DFT (PBE) gives the (100) surface plane of Ti2LaNaO6 (space group I-42m) (5.5 Å film) an electron affinity of 2.39 eV. HSE06@PBE predicts that rocksalt YN (space group Fm-3m) has a calculated E_g (direct) of 1.705 eV. In the lab, YN (Fm-3m) shows a smallest direct gap of 1.45 eV (powder, optical absorption edge). revPBE predicts that a neutral Mo vacancy (site 2 of 2) in MoN (space group P63/mmc) (32-atom cell) has an electronic density of states near the Fermi level (within about 0.4 eV) of 0.421 states/eV per atom. PET-OMat-S (machine-learned potential) predicts that C40 TaGe2 has an average volume per atom of 16.5 Å³/atom. Experiment gives TaGe2 (P6222) a volume of 15.79 Å³/atom (diffraction). PET-OMat-S (machine-learned potential) predicts that Co3NiH4 (space group Pm-3m) has a compression modulus of 206 GPa. hybrid DFT (HSE06) gives Zn2HgCdSe4 (space group Pm) a calculated E_gap of 1.07 eV. vdW-DF-cx predicts that the (111) surface plane of Ga3Li (space group Pm-3m) (9.3 Å film) (remark: doubtful) has an electronic density of states near the Fermi level (within about 0.2 eV) of 0.348 states/eV per atom. HSEsol gives the (010) surface plane of AlSc3N4 (space group C2/m) (6.2 Å film) a calculated E_gap of 2.08 eV.